## Cu3AsSeS3 (Cm)
r2SCAN results
cell volume per atom: 18.9 Å³ per atom

## Co2SnAs (P21/c)
r2SCAN+rVV10 results
cell volume per atom: 14.4 Å³ per atom

## α-sodium aluminate
r2SCAN+rVV10 results
cell volume per atom: 9.3 Å³ per atom

## Pd5PbSb (P4/mmm, no. 123)
r2SCAN results
cell volume per atom: 17.9 Å³ per atom

## Bi3AsTe3 (P21/m)
HSE06+D3 results
cell volume per atom: 31.0 Å³ per atom

## ZrTi2O (Cc)
r2SCAN results
cell volume per atom: 15.1 Å³ per atom
experiment: ZrTi2O (Cmmm): volume 15.04 Å³/atom (diffraction)

## Cd3ClF5 (R-3m, no. 166)
r2SCAN+rVV10 results
cell volume per atom: 14.8 Å³ per atom

## FeCo2B (Pnma, no. 62)
r2SCAN results
cell volume per atom: 9.5 Å³ per atom

## PrTa3O9 (P21/m, no. 11)
r2SCAN results
cell volume per atom: 13.0 Å³ per atom
experiment: volume 12.88 Å³/atom (diffraction)

## Sc7Hf16VN16 (Fmmm, no. 69), no spin
r2SCAN results
cell volume per atom: 13.8 Å³ per atom

## C11b Hf2Cu
r2SCAN results
cell volume per atom: 18.4 Å³ per atom
experiment: volume 18.64 Å³/atom (diffraction)

## Zr2Ir3Si5 (Ibam, no. 72)
r2SCAN results
cell volume per atom: 15.7 Å³ per atom

## Cs2AsTe3 (P21/c, no. 14)
r2SCAN+rVV10 results
cell volume per atom: 42.1 Å³ per atom

## YTa3N6 (P21/m, no. 11)
r2SCAN results
cell volume per atom: 11.3 Å³ per atom

## zinc-blende SnC (F-43m)
r2SCAN results
cell volume per atom: 16.1 Å³ per atom

## Ba3In2Sn3 (Cmcm, no. 63)
PBEsol results
cell volume per atom: 34.1 Å³ per atom